DFT results

Calculations on Cd3SSeTe (Imm2, #44) with GGA-PBE yield a lattice parameter a of 4.435 angstrom, a lattice parameter b of 4.436 angstrom, a c-axis length of 18.66 angstrom, a theoretical density of 5.207 g/cm^3 and an average distance from each atom to its closest neighbor of 2.675 angstrom. With GGA-PBEsol, we obtain for gamma-yttrium pyrosilicate (-2.25% biaxial strain parallel to (001)) a lattice parameter a of 4.602 angstrom, a lattice parameter b of 10.57 angstrom, a c-axis length of 5.708 angstrom, a theoretical density of 4.165 g/cm^3, an average distance from each atom to its closest neighbor of 1.734 angstrom and a shortest O–neighbor distance in the first coordination shell of 1.622 angstrom. When unstrained Y2Si2O7 (γ, P21/c) is measured, the density is 4.04 g/cm³ (theoretical (X-ray) density). With GGA-PBE, we obtain for Ba2Co6P5 (I4/mmm, #139) a lattice parameter a of 3.708 angstrom and a c-axis length of 30.67 angstrom. With PBE+D3(BJ), we obtain for ordered W0.5Mo0.5S2 (P-6m2, #187) (+1.5% biaxial strain parallel to (0001)) a lattice parameter a of 3.198 angstrom, a c-axis length of 12.04 angstrom, a theoretical density of 6.352 g/cm^3, an average distance from each atom to its closest neighbor of 2.413 angstrom, a shortest W–neighbor distance in the first coordination shell of 2.417 angstrom and a longest W–neighbour distance in the first coordination sphere of 2.417 angstrom. With r²SCAN, we obtain for Ti2Te3 (P-31c) a lattice parameter a of 6.797 angstrom, a c-axis length of 12.68 angstrom, a theoretical density of 6.269 g/cm^3, an average distance from each atom to its closest neighbor of 2.780 angstrom, a shortest Ti–neighbor distance in the first coordination shell of 2.779 angstrom and a longest Ti–neighbour distance in the first coordination sphere of 3.043 angstrom. Calculations on ScIn2GaN4 (Cm) with GGA-PBEsol yield a lattice parameter a of 12.52 angstrom, a lattice parameter b of 3.428 angstrom, a c-axis length of 5.939 angstrom, a theoretical density of 5.898 g/cm^3, an average distance from each atom to its closest neighbor of 2.037 angstrom and a cell angle beta (conventional cell) of 117.9 degrees. Calculations on Na (Im-3m) with GGA-PBEsol yield a lattice parameter a of 4.173 angstrom, a theoretical density of 1.051 g/cm^3 and an average distance from each atom to its closest neighbor of 3.614 angstrom. In experiments on it, a = 4.282 Å (bcc, 293 K) and the density is 0.968 g/cm³ (bcc, 293 K). Calculations on orthorhombic tridymite (silica) (C2221, #20) (-0.8% biaxial strain parallel to (100)) with GGA-PBEsol yield a lattice parameter a of 4.977 angstrom, a lattice parameter b of 8.804 angstrom, a c-axis length of 8.251 angstrom, a theoretical density of 2.207 g/cm^3, an average distance from each atom to its closest neighbor of 1.614 angstrom and a shortest Si–neighbor distance in the first coordination shell of 1.609 angstrom. In experiments on SiO2 (C2221), a = 5.034, b = 8.755, c = 8.212 Å (diffraction, on the paper's own axes). In experiments on unstrained SiO2 (α-tridymite, C2221), the density is 2.26 g/cm³ (natural mineral). With GGA-PBEsol, we obtain for Sc5AlN6 (C2/m, #12) (-0.5% biaxial strain parallel to (001)) a lattice parameter a of 16.10 angstrom, a lattice parameter b of 3.104 angstrom, a c-axis length of 5.425 angstrom, a theoretical density of 4.353 g/cm^3, an average distance from each atom to its closest neighbor of 2.176 angstrom and a shortest N–neighbor distance in the first coordination shell of 2.119 angstrom. With GGA-PBEsol, we obtain for CuIn2PS2 (I-4m2, #119) (at 3 gigapascals) a lattice parameter a of 3.968 angstrom, a c-axis length of 16.35 angstrom, a theoretical density of 5.009 g/cm^3, an average distance from each atom to its closest neighbor of 2.376 angstrom, a shortest In–neighbor distance in the first coordination shell of 2.476 angstrom and a longest In–neighbour distance in the first coordination sphere of 2.485 angstrom. Calculations on CdHg2Zn3O6 (Cm, #8) with GGA-PBEsol yield a lattice parameter a of 18.70 angstrom, a lattice parameter b of 3.349 angstrom, a c-axis length of 5.416 angstrom, a theoretical density of 7.886 g/cm^3, an average distance from each atom to its closest neighbor of 2.038 angstrom and a cell angle beta (conventional cell) of 90.41 degrees. Calculations on hcp silver (P63/mmc, #194) (+1.5% biaxial strain parallel to (0001)) with GGA-PBE yield a lattice parameter a of 2.977 angstrom, a c-axis length of 4.747 angstrom, a theoretical density of 9.831 g/cm^3, an average distance from each atom to its closest neighbor of 2.930 angstrom, a shortest Ag–neighbor distance in the first coordination shell of 2.930 angstrom and a longest Ag–neighbour distance in the first coordination sphere of 2.977 angstrom. In experiments on unstrained Ag (P63/mmc), a = 2.93, c = 4.79 Å (diffraction). In experiments on unstrained Ag (cubic close-packed, Fm-3m), the density is 10.5 g/cm³.